Simulation summary

Cs2Ni(PO4)(OH) (P21/m) by r2SCAN meta-GGA -> energy of formation -1.94 eV/atom
RbCsSe (Pnma) by GGA-PBE -> energy of formation -1.07 eV/atom
MnKCs₂O₄ (P2₁/m) by r2SCAN+U -> energy of formation -1.81 eV/atom
CaNiTe₂O₆ (C2/c) by r2SCAN+U -> energy of formation -1.70 eV/atom
BiSI (bismuth sulfoiodide) (I4₁md) by r2SCAN meta-GGA -> energy of formation -0.46 eV/atom; vs experiment: BiSI (Pnma): formation enthalpy -116.3 kJ/mol (powder, 298 K, decomposition pressure measurements)
P₂BrCl₇ (P2₁) by r2SCAN+D4 -> energy of formation -0.74 eV/atom
CaRbAs (P4/nmm) by r2SCAN+rVV10 -> energy of formation -1.04 eV/atom
Fe₅O₈ (P1̄) by r2SCAN meta-GGA -> energy of formation -1.58 eV/atom
Eu2GeS4 (P21/m) by r2SCAN+rVV10 -> energy of formation -1.56 eV/atom
SrV₂O₆ (strontium metavanadate) (Cmc2₁), no spin by r2SCAN+rVV10 -> energy of formation -2.83 eV/atom
CrCoCsF₆ (C2/m) by r2SCAN+U -> energy of formation -2.89 eV/atom
NdTcB2O8 (P1) by r2SCAN+rVV10 -> energy of formation -2.46 eV/atom